Calculations on Cs2RbAsBr6 (Fm-3m) (+1.5% biaxial strain in the (001) plane, other dimensions held) with r²SCAN yield a calculated direct band gap of 3.174 eV. With r²SCAN, we obtain for ordered InP₀.₂₅As₀.₇₅ (P3m1) (remark: doubtful: the gap is so narrow that the bands may be crossed or inverted) a calculated direct band gap of 0.110 eV. Calculations on Sr2ScNbO6 (P4/mmm) with GGA-PBE yield a calculated direct band gap of 0.975 eV. With HSE, we obtain for Pb₂SnTiO₆ (lead tin titanium oxide) (R3m) a calculated direct band gap of 4.088 eV. Calculations on Li₃CuO₃ (lithium copper oxide) (P4₂/mnm) (+3% (001) biaxial strain, out-of-plane dimension fixed) with B3LYP yield a calculated direct band gap of 3.157 eV. With HSE06@PBE, we obtain for SnBr₄ (stannic bromide) (P2₁/c) (shear strain of +1.5% between the [010] and [001] directions) a calculated direct band gap of 3.686 eV. With GGA-PBE, we obtain for Ba₃ZrTi₂O₉ (barium zirconium titanium oxide) (P4mm) a calculated direct band gap of 2.047 eV. With vdW-DF-C09, we obtain for ordered BiSbSe₁.₅Te₁.₅ (Cm) (P = 3 GPa) (remark: doubtful: the gap is so narrow that the bands may be crossed or inverted) a calculated direct band gap of 0.116 eV. In the lab, KTaO3 (Pm-3m) shows a smallest direct gap of 4.35 eV (single crystal, spectroscopic ellipsometry). Calculations on KTaO₃ (potassium tantalum oxide) (Amm2) with GW (G0W0@LDA) yield a calculated direct band gap of 4.372 eV. With GGA-PBEsol, we obtain for ordered Mg₀.₇₅Zn₀.₂₅S (C2/m) ((010) plane strained biaxially by +2.4%) a calculated direct band gap of 1.747 eV. Experimentally, Sr2InTaO6 (P21/c) has a band gap of 3.84 eV (powder, diffuse reflectance). With PBE0, we obtain for Sr2InTaO6 (Fm-3m) a calculated direct band gap of 6.694 eV. Calculations on HfPtS₄ (hafnium platinum sulfide) (P2/m) with PBE0@PBE yield a calculated direct band gap of 2.432 eV. Calculations on LaYTaNbO₈ (P2) with HSE yield a calculated direct band gap of 5.261 eV. With HSE06@PBE, we obtain for Zn₆S₅Se (P3m1) a calculated direct band gap of 2.760 eV. Calculations on ordered W₀.₅Mo₀.₅STe (P3m1) with HSE yield a calculated direct band gap of 1.590 eV. Experiment gives SiO2 (P42/mnm) an optical gap of 8.75 eV (single crystal, 290 K, optical absorption threshold). With PBE0, we obtain for SiO₂ (silicon dioxide) (I4/mcm) a calculated direct band gap of 7.922 eV. Calculations on ordered CdSn₀.₅Si₀.₅N₂ (Pc) with r²SCAN+rVV10 yield a calculated direct band gap of 0.908 eV. Calculations on BeZnO₂ (beryllium zinc oxide) (Pmn2₁) (-3% (001) biaxial strain, out-of-plane dimension fixed) with HSE06@PBE yield a calculated direct band gap of 4.271 eV. Calculations on ordered Si₀.₅Ge₂.₅N₄ (Pm) ((001) plane strained biaxially by +1%) with HSE06@PBE yield a calculated direct band gap of 3.457 eV. Calculations on Ge2SiN4 (I-42d) (+2% biaxial strain in the (001) plane, other dimensions held) with HSE06@PBE yield a calculated direct band gap of 3.678 eV. With r²SCAN+rVV10, we obtain for CuBiNH (R3m) a calculated direct band gap of 0.469 eV. As measured, Si (diamond, Fd-3m) has a smallest direct gap of 3.4 eV (approximate). Calculations on 2H-elemental silicon with GGA-PBEsol yield a calculated direct band gap of 0.965 eV. Calculations on YTaBr₂Cl₆ (P1) (-0.5% strain applied along the [001] axis) with GGA-PBE yield a calculated direct band gap of 1.667 eV. Calculations on RbPb₂AsBr₂ (P-6m2) with GW (G0W0@PBE) yield a calculated direct band gap of 0.374 eV.